Q: What does PET-OMat-S (machine-learned potential) give for MgAgAs-type ScAuSn?
A: The lattice thermal conductivity (κ_xx + κ_yy + κ_zz)/3 at 300 K is 8.084 W/m·K and the isotropic average of the lattice thermal conductivity tensor at 300 K in the absence of isotopic disorder is 8.141 W/m·K.
In experiments on it, the thermal conductivity is 11 W/(m K) (polycrystal, 295 K, less the electrons' part, flash diffusivity with Dulong-Petit heat capacity).

Q: What does PET-OMAD-S (machine-learned potential) give for wurtzite BeO (space group P63mc)?
A: The lattice thermal conductivity (κ_xx + κ_yy + κ_zz)/3 at 300 K is 335.5 W/m·K, the lattice thermal conductivity perpendicular to the c axis at 300 K is 339.1 W/m·K, the c-axis component of the lattice thermal conductivity tensor at 300 K is 328.3 W/m·K and the isotropic average of the lattice thermal conductivity tensor at 300 K in the absence of isotopic disorder is 342.0 W/m·K.
In the lab, BeO (P63mc) shows a thermal conductivity of 270 W/(m K) (ceramic, 323 K, 99.5% BeO), a thermal conductivity of 370 W/(m K) (bromellite, in the basal plane) and a thermal conductivity of 2.1 W/(cm K) (ceramic, 98% BeO).